First-principles data

PET-MAD-S 1.6 (machine-learned potential) predicts that AsPdPtSb in P3m1 has a lowest optical phonon at the zone centre (negative if imaginary) of 64.82 cm⁻¹.
As measured, As2Zn3 (Pn-3m) has a volume of 19.61 Å³/atom (diffraction). PET-OMAD-S (machine-learned potential) gives As2Zn3 in Pn-3m a volume of 20.0 Å³ per atom.
LAK predicts that OV in I4/mmm (shear strain of +5.4% between the [110] and [001] directions) has a net magnetic moment of 0.00 μB per atom.
DFT-PBEsol predicts that GeP4Si2 in P2_1/m has a density of 2.748 g/cm³, a mean distance to the nearest neighbour of 2.259 Å, a lattice constant a of 9.633 Å, a lattice constant b of 3.704 Å, a lattice constant c of 9.818 Å and a β of the conventional cell of 119.4 °.
DFT-r2SCAN gives GeMo2Si3 in Amm2 (+1.6% strain along the [100] axis, no transverse cell relaxation) a density of states within about 0.2 eV of the Fermi level of 0.073 states/eV per atom, an energy relative to the unstrained cell of 4.674 meV/atom and a uniaxial stress, positive in tension of 6.737 GPa.
HSE06@PBE predicts that As3Ga2In in Cmc2_1 has a computed smallest direct gap of 0.880 eV.
DFT-PBE gives Ag2Nb2O3Se3 in R3 a lattice constant a of 6.260 Å, a lattice constant c of 16.16 Å, a density of 6.234 g/cm³, a mean distance to the nearest neighbour of 2.250 Å, a shortest distance from Nb to its first shell of neighbours of 1.953 Å and a longest distance from Nb to its first shell of neighbours of 1.967 Å.
vdW-DF-C09 gives ScNbC2 in R-3m a density of states at the Fermi level of 0.160 states/eV per atom and a mean Fermi velocity of 5.448 10⁵ m/s.
optB88-vdW gives Hf3Nb5C2N6 in Amm2 (+2% biaxial strain in the (001) plane, other dimensions held) a density of states within about 0.4 eV of the Fermi level of 0.350 states/eV per atom.
PET-MAD-S 1.6 (machine-learned potential) gives Ba2I2S in Ibam (uniaxial strain ε = +1.5% along [010]) a volume of 44.6 Å³ per atom.
DFT-PBE predicts that Si3TiO8 in Cmmm (remark: doubtful) has a hole mass (harmonic mean over directions) of 1.333 m_e.
MACE-MPA-0 (machine-learned potential) gives Hf2PbS6Sr in Amm2 (remark: without LO-TO splitting) a highest zone-center phonon frequency of 383 cm⁻¹.
GLLB-SC gives Cu3S2Se2V in Cmm2 ((010) biaxial strain, ε = +2.4%) a mean electron effective mass of 1.63 electron masses.
SCAN gives NbP in Fm-3m a volume of 16.3 Å³ per atom.
Experiment gives Bi2SeTe2 (kawazulite, rhombohedral tetradymite-type, R-3m) a band gap of 0.3 eV (single crystal, 295 K, infrared reflectance with Kramers-Kronig analysis). GW (G0W0 from PBEsol) predicts that Bi2SeTe2 in R3m has a computed band gap of 0.61 eV.
optB88-vdW gives FeMnSe2 in P-3m1 (uniaxial strain ε = -1.6% along [0001]) (remark: doubtful) a density of states within about 0.2 eV of the Fermi level of 0.424 states/eV per atom and a spin polarisation near the Fermi level of 31.31 %.
vdW-DF-C09 predicts that Mg5STe4 in I4/mmm has a formation energy of -1.01 eV per atom.
MACE-MPA-0 (machine-learned potential) gives C5CrTi4 in R-3m ((0001) biaxial strain, ε = -1%) a volume of 9.6 Å³ per atom.
Experiment gives unstrained AlO3Y (P63/mmc) a volume of 12.34 Å³/atom (diffraction). DFT-PBEsol gives AlO3Y in R32 (uniaxial strain ε = +1.2% along [1-100]) a volume of 11.4 Å³ per atom.
DFT-HSE06 predicts that an atomically thin sheet of Bi2Sb4Se3Te6 (+1% in-plane biaxial strain) has an ionization potential of 5.51 eV.
PBE+D3(BJ) gives alpha-Sn in Fd-3m (+1.6% uniaxial strain along [001], other dimensions held) a density of states within about 0.2 eV of the Fermi level of 0.072 states/eV per atom, an energy relative to the unstrained cell of 1.606 meV/atom and a uniaxial stress, positive in tension of 0.859 GPa.
r2SCAN+D3(BJ) predicts that GaN5O14 in I-4 ((001) biaxial strain, ε = +4.5%) has a computed band gap of 1.85 eV.
optB88-vdW predicts that MoSSe in P6_3mc has a formation energy of -0.88 eV per atom.
optB88-vdW gives C2Sr-II in C2/c (uniaxial strain ε = -1% along [001]) a mean electron effective mass of 0.49 electron masses.
In the lab, unstrained PbS (Fm-3m) shows a band gap of 0.42 eV (300 K). GW (G0W0 from LDA) predicts that galena (PbS) in Fm-3m (+1.5% uniaxial strain along [110]) has a computed band gap of 0.78 eV.
SevenNet-0 (machine-learned potential) gives HfLi7O6 in R3 a formation energy of -2.15 eV per atom.
Experimentally, Al2BaO8Si2 (P21/c) has a volume of 14.35 Å³/atom (diffraction). rigid-ion Morse (force field) gives hexacelsian (Al2BaO8Si2) in P-3 a volume of 14.3 Å³ per atom.
DFT-r2SCAN gives NbO6PbSnZr in P4mm (at p = 5 GPa) a lattice constant a of 4.056 Å, a lattice constant c of 8.311 Å, a density of 7.359 g/cm³, a mean distance to the nearest neighbour of 2.080 Å and a mean distance from the Sn site to its 12 nearest neighbours of 2.880 Å.
SevenNet-l3i5 (machine-learned potential) gives Al3C6Zr4 in P6_3/mmc a volume of 12.5 Å³ per atom.
HSE06@PBE gives AlGaIn2O6 in R3 a computed smallest direct gap of 3.984 eV.
DFT-PBE predicts that CoO4Pb2Zn in P4/mmm has a net magnetic moment of 0.25 μB per atom.
DFT (LDA) predicts that body-centered cubic Tl (remark: doubtful) has a density of states within about 0.2 eV of the Fermi level of 0.484 states/eV per atom.